{"formula": "cubic Er2Ti2O7", "sg": "Fd-3m", "xc": "r2SCAN", "bulk modulus [GPa]": 211, "measured": "bulk modulus = 220 GPa (cubic pyrochlore, powder, high-pressure XRD equation of state)"}